[HSE06] MgAl2Ti3O10 [Amm2]: E_form = -3.1 eV per atom
[r2SCAN] AgAsTeO₆ [#163]: E_form = -1.0 eV per atom
[r²SCAN+U] NbIrTi₆O₁₆ [#5]: E_form = -3.0 eV per atom
[r²SCAN+rVV10] Zn₄As₈O₇ [#143]: E_form = -0.9 eV per atom
[r²SCAN+rVV10] Bi₂Ba₄N [#139]: E_form = -1.0 eV per atom
[r²SCAN+rVV10] Bi₂IrHf₅ [#140]: E_form = -0.4 eV per atom
[r²SCAN+rVV10] Na2In3ZrTe6 [R-3m]: E_form = -0.7 eV per atom
[r²SCAN+U+rVV10] MoOF₃ [#44]: E_form = -2.4 eV per atom
[HSE06] Mo₃Ga₄Mn₂BeMgO₁₆ [#186]: E_form = -2.1 eV per atom
[r²SCANh] MgGeTe₂ [#156]: E_form = -0.5 eV per atom
[r2SCAN] MoTe₂ [#12]: E_form = -0.2 eV per atom [experiment: MoTe2 (P21/m): formation enthalpy = -84 kJ/mol, or -0.2902 eV/atom (powder, 298.15 K, quoted from O'Hare and Hope)]
[r2SCAN] Nb₂TaAcLa₂O₁₂ [#36]: E_form = -3.4 eV per atom
[r2SCAN] CuS [#216]: E_form = -0.3 eV per atom [experiment: CuS (hexagonal, P63/mmc): formation enthalpy = -53 kJ/mol]
[r2SCAN] Ir₂OsNi₂ [#12]: E_form = 0.0 eV per atom
[r2SCAN] Re₄Ru₂Rb₂Te₁₁ [#15]: E_form = -0.4 eV per atom
[r2SCAN] VAlO₄ [#63]: E_form = -2.8 eV per atom